Computed values

Q: What does r2SCAN+rVV10 give for WMoC (P2₁2₁2)?
A: The near-Fermi-level density of states (DOS, window half-width ≈ 0.4 eV) is 0.493 states/eV per atom.

Task: estimate the PBEsol result for Li substituting for Mg in MgCNi3 (Pm-3m) (25% Li).
Answer: lattice constant a 3.757 Å, ⟨d⟩ from the doped site to its 12 NNs 2.597 Å and atomic volume change ΔΩ/Ω0 -1.343 %

Task: estimate the PW91 result for CdHgS₂ (P3m1).
Answer: mean atomic volume 26.8 Å^3/atom

Task: estimate the PBEsol result for the (110) surface of InAlGaAs₃ (C222₁) (film thickness 11.0 Å).
Answer: electron affinity 4.23 eV

Task: estimate the PET-OMat-S (machine-learned potential) result for CoNiSi4 (P4/mmm).
Answer: formation energy -0.43 eV per atom

Q: What does SevenNet-0+D3(BJ) (machine-learned potential) give for HfGeO4 (Cmmm)?
A: The mean atomic volume is 11.0 Å^3/atom.
When HfGeO4 (I41/a) is measured, the volume is 10.34 Å³/atom (diffraction).

Q: What does PBE give for the (100) surface of anti-K2NiF4-type Ca₄P₂O (film thickness 9.0 Å)?
A: The E_vac − E_VBM is 2.97 eV.

Q: What does LDA give for the (110) surface of Fe₂PtPd (Pmmm) (film thickness 8.7 Å)?
A: The near-Fermi-level density of states (DOS, window half-width ≈ 0.2 eV) is 0.932 states/eV per atom, the near-EF spin polarization is -63.77 % and the maximum local spin moment is 3.056 Bohr magnetons.